Task: estimate the PET-OMat-S (machine-learned potential) result for Sc₅RuAu₄ (space group P4/mmm, No. 123).
Answer: V/N 19.0 Å³/atom

Task: estimate the rVV10 result for CHF3 (space group P63) (at 3 GPa) (remark: doubtful).
Answer: harmonic average of the effective mass of holes over crystal directions 6.217 m0

Task: estimate the PBEsol+D3(BJ) result for epsilon-InSe.
Answer: Hill-averaged shear modulus G_H 18.17 GPa, Young's modulus (Voigt–Reuss–Hill average) 46.51 GPa, structural energy difference relative to the P63/mmc form -2.07 meV atom⁻¹ and Poisson's ratio (Hill) 0.280

Q: What does r²SCAN give for TaWB (space group P4/mbm, No. 127)?
A: The formation energy per atom is -0.47 eV/atom.

Q: What does r²SCAN give for PtInSi (space group P4/nmm)?
A: The calculated E_g is 0.00 eV.

Q: What does GGA-PBEsol give for CoAu₇ (space group I4/mmm, No. 139) (remark: not the ground state)?
A: The volumetric mass density is 18.32 g/cm³, the average nearest-neighbor distance ⟨d_NN⟩ is 2.800 Å, the unit cell dimension a is 4.046 Å, the cell length c is 15.92 Å and the mean Au-site bond distance (CN = 12) is 2.852 Å.

Task: estimate the HSE03 result for GaAlAs2 (space group P-4m2) (+5.4% shear strain between [100] and [001]).
Answer: calculated E_g 1.53 eV

Q: What does GGA-PBEsol give for Na₂O (space group P4₂/mnm, No. 136)?
A: The formation energy per atom is -1.17 eV/atom.
Experiment gives Na2O (Fm-3m) a formation enthalpy of -414.22 kJ/mol (298.15 K).

Task: estimate the N12 result for 2H-NbS₂ (space group P6₃/mmc, No. 194) ((0001)-plane biaxial strain: +2.25%, cell clamped out of plane).
Answer: calculated E_g 0.00 eV
When unstrained NbS2 (P63/mmc) is measured, the band gap is 0 eV (a metal, no gap).

Q: What does r²SCAN give for La6C2BiSb (space group Fm-3m)?
A: The Poisson's ratio (Hill) is 0.246, the longitudinal acoustic velocity (polycrystalline average) is 4.136 km s⁻¹, the speed of sound (shear waves, polycrystal) is 2.401 km s⁻¹ and the elastic Debye temperature θ_D is 260.5 K.

Q: What does r²SCAN give for Rb₂PbTe₂ (space group Ibam, No. 72) (under biaxial strain of -0.75% in the (001) plane)?
A: The harmonic average of the effective mass of holes over crystal directions is 1.621 m0, the energy difference ΔE with respect to the unstrained lattice is 0.493 meV atom⁻¹ and the mean in-plane stress (negative in compression) is -0.219 GPa.

Q: What does GGA-PBEsol give for Pd₂FeCo (space group Imm2, No. 44)?
A: The V/N is 13.0 Å³/atom.